Calculated properties

DFT-PBEsol gives Cs2Ag2TiTe4 in P42/mcm a modulus of rigidity (Hill average) of 11.69 GPa, a Hill Young's modulus EH of 29.85 GPa, an elastic stiffness c11 of 42.95 GPa, an elastic stiffness c12 of 12.09 GPa and an elastic stiffness c13 of 15.66 GPa.
SevenNet-l3i5 (machine-learned potential) predicts that Ba2SrTi3O9 in Cm has a modulus of rigidity (Hill average) of 39.12 GPa, a Hill Young's modulus EH of 103.7 GPa, a Poisson's ratio (Hill) of 0.325, an aggregate compressional wave velocity VP of 5.254 km/s, a transverse wave speed cT in a polycrystalline solid of 2.674 km/s and a ΘD (elastic) of 378.0 K.
PBE+D3(BJ) predicts that Hf2ZrSe6 in P-3m1 has a modulus of rigidity (Hill average) of 26.66 GPa, a Hill Young's modulus EH of 64.09 GPa, an elastic stiffness c11 of 116.1 GPa, an elastic stiffness c12 of 22.31 GPa and an elastic stiffness c13 of 8.81 GPa.
rev-vdW-DF2 gives gamma-indium monoselenide a modulus of rigidity (Hill average) of 14.21 GPa, a Hill Young's modulus EH of 36.10 GPa, an elastic stiffness c11 of 61.64 GPa, an elastic stiffness c12 of 19.21 GPa, an elastic stiffness c13 of 13.25 GPa and an elastic stiffness c33 of 33.24 GPa. In the lab, InSe (R3m) shows a C33 of 36 GPa.
SevenNet-l3i5 (machine-learned potential) gives Pb2ZrGeO6 in Amm2 a modulus of rigidity (Hill average) of 24.21 GPa, a Hill Young's modulus EH of 65.81 GPa, a Poisson's ratio (Hill) of 0.359, an aggregate compressional wave velocity VP of 3.773 km/s, a transverse wave speed cT in a polycrystalline solid of 1.768 km/s and a ΘD (elastic) of 243.2 K.
SevenNet-0 (machine-learned potential) predicts that thallium bismuth sulfide in P63/mmc (constrained to the TlInS2 lattice) has a modulus of rigidity (Hill average) of 16.55 GPa, a Hill Young's modulus EH of 45.69 GPa, an elastic stiffness c11 of 73.60 GPa, an elastic stiffness c12 of 53.31 GPa, an elastic stiffness c13 of 56.89 GPa and an elastic stiffness c33 of 98.82 GPa.
PET-OMAD-S (machine-learned potential) gives TaNbSb2 in Imm2 a modulus of rigidity (Hill average) of 65.62 GPa, a Hill Young's modulus EH of 170.3 GPa, a Poisson's ratio (Hill) of 0.297, an aggregate compressional wave velocity VP of 4.687 km/s, a transverse wave speed cT in a polycrystalline solid of 2.516 km/s and a ΘD (elastic) of 304.6 K.
EAM (force field) predicts that CoAu2Cu in C2/m has a modulus of rigidity (Hill average) of 40.33 GPa and a Hill Young's modulus EH of 111.3 GPa.
MACE-MPA-0 (machine-learned potential) gives Co2Ag3 in R-3m a modulus of rigidity (Hill average) of 40.67 GPa, a Hill Young's modulus EH of 109.4 GPa, an elastic stiffness c11 of 213.8 GPa, an elastic stiffness c12 of 113.5 GPa, an elastic stiffness c13 of 61.91 GPa and an elastic stiffness c33 of 173.8 GPa.
PET-OMat-S (machine-learned potential) predicts that TaRuCu2 in P4/mmm has a modulus of rigidity (Hill average) of 68.51 GPa, a Hill Young's modulus EH of 184.6 GPa, an elastic stiffness c11 of 286.9 GPa, an elastic stiffness c12 of 223.2 GPa, an elastic stiffness c13 of 147.9 GPa and an elastic stiffness c33 of 239.8 GPa.
PET-OMAD-S (machine-learned potential) predicts that Hf3Ge3N8 in R-3m has a modulus of rigidity (Hill average) of 123.3 GPa, a Hill Young's modulus EH of 310.7 GPa, an elastic stiffness c11 of 394.8 GPa, an elastic stiffness c12 of 125.8 GPa, an elastic stiffness c13 of 115.8 GPa and an elastic stiffness c33 of 439.6 GPa.
DFT-PBEsol gives GeSi2C3 in P3m1 (constrained to the PbSi2C3 lattice) a modulus of rigidity (Hill average) of 137.3 GPa, a Hill Young's modulus EH of 286.0 GPa, an elastic stiffness c11 of 310.7 GPa, an elastic stiffness c12 of 19.34 GPa and an elastic stiffness c13 of -5.21 GPa.
DFT (LDA) predicts that MgO in Fm-3m has a modulus of rigidity (Hill average) of 136.6 GPa, a Hill Young's modulus EH of 324.4 GPa, an elastic stiffness c11 of 327.4 GPa, an elastic stiffness c12 of 95.67 GPa and an elastic stiffness c44 of 152.5 GPa. Measurements on it find a shear modulus of 130 GPa (rock salt, 293 K), a Young's modulus of 332 GPa (polycrystal), a C11 of 286 GPa (single crystal, 293 K, ultrasonic), a C12 of 93 GPa (periclase, single crystal, 298 K) and a C44 of 151.4 GPa (NaCl type, single crystal).
SevenNet-l3i5 (machine-learned potential) gives RbTeSeO6 in Imma a modulus of rigidity (Hill average) of 68.93 GPa and a Hill Young's modulus EH of 168.9 GPa.
PET-OMat-S (machine-learned potential) predicts that LiAlSn2P4 in I-4 has a modulus of rigidity (Hill average) of 29.85 GPa, a Hill Young's modulus EH of 75.49 GPa, an elastic stiffness c11 of 77.78 GPa, an elastic stiffness c12 of 40.88 GPa, an elastic stiffness c13 of 39.84 GPa and an elastic stiffness c33 of 84.34 GPa.
MACE-MPA-0 (machine-learned potential) gives Cs4CaPb3Br12 in Im-3m a modulus of rigidity (Hill average) of 8.43 GPa, a Hill Young's modulus EH of 22.16 GPa, an elastic stiffness c11 of 42.98 GPa, an elastic stiffness c12 of 8.40 GPa, an elastic stiffness c44 of 4.97 GPa and a Poisson's ratio (Hill) of 0.315.
DFT-PBE gives InGa2AlO6 in R3 a modulus of rigidity (Hill average) of 85.83 GPa, a Hill Young's modulus EH of 223.0 GPa, an elastic stiffness c11 of 341.6 GPa, an elastic stiffness c12 of 153.9 GPa and an elastic stiffness c13 of 101.4 GPa.
SevenNet-l3i5 (machine-learned potential) predicts that Mg2GeZnO4 in P4mm has a modulus of rigidity (Hill average) of 19.67 GPa, a Hill Young's modulus EH of 50.79 GPa, an elastic stiffness c11 of 202.6 GPa, an elastic stiffness c12 of 38.22 GPa, an elastic stiffness c13 of 8.58 GPa and an elastic stiffness c33 of 22.75 GPa.
MACE-MPA-0 (machine-learned potential) predicts that MgIn2HfO6 in P-3m1 has a modulus of rigidity (Hill average) of 42.86 GPa, a Hill Young's modulus EH of 117.4 GPa, an elastic stiffness c11 of 203.2 GPa, an elastic stiffness c12 of 115.9 GPa, an elastic stiffness c13 of 126.6 GPa and an elastic stiffness c33 of 201.2 GPa.
SevenNet-l3i5 (machine-learned potential) predicts that SnGe2Se2Te in P-3m1 has a modulus of rigidity (Hill average) of 29.46 GPa, a Hill Young's modulus EH of 74.09 GPa, an elastic stiffness c11 of 87.29 GPa, an elastic stiffness c12 of 26.46 GPa, an elastic stiffness c13 of 38.65 GPa and an elastic stiffness c33 of 76.24 GPa.
PET-OMat-S (machine-learned potential) gives zinc-blende tantalum carbide a modulus of rigidity (Hill average) of 57.51 GPa, a Hill Young's modulus EH of 158.7 GPa, an elastic stiffness c11 of 280.4 GPa, an elastic stiffness c12 of 189.1 GPa and an elastic stiffness c44 of 67.11 GPa. Experimentally, TaC (B1, Fm-3m) has a shear modulus of 220 GPa (300 K). Experimentally, TaC (Fm-3m) has a Young's modulus of 560 GPa.
GFN1-xTB (tight binding) gives Cu in Fm-3m a modulus of rigidity (Hill average) of 18.56 GPa, a Hill Young's modulus EH of 51.28 GPa, an elastic stiffness c11 of 87.61 GPa, an elastic stiffness c12 of 64.34 GPa, an elastic stiffness c44 of 25.39 GPa and a Poisson's ratio (Hill) of 0.382. In experiments on it, the shear modulus is 46.4 GPa (fcc), the Young's modulus is 120 GPa (fcc), the C11 is 168 GPa (fcc, single crystal), the C12 is 121 GPa (single crystal, 300 K), the C44 is 75 GPa (cubic, single crystal, 298 K) and the Poisson's ratio is 0.346.
GFN1-xTB (tight binding) gives InGa3AlP5 in R3m a modulus of rigidity (Hill average) of 35.91 GPa, a Hill Young's modulus EH of 92.14 GPa, a Poisson's ratio (Hill) of 0.283, a Vickers hardness HV from an empirical formula of 5.422 GPa, an aggregate compressional wave velocity VP of 5.674 km/s and a transverse wave speed cT in a polycrystalline solid of 3.122 km/s.
PBE+D3 gives NaLaAsI in P4/mmm (remark: doubtful) a modulus of rigidity (Hill average) of 24.65 GPa, a Hill Young's modulus EH of 62.27 GPa, an elastic stiffness c11 of 85.36 GPa, an elastic stiffness c12 of 49.28 GPa, an elastic stiffness c13 of 10.79 GPa and an elastic stiffness c33 of 87.22 GPa.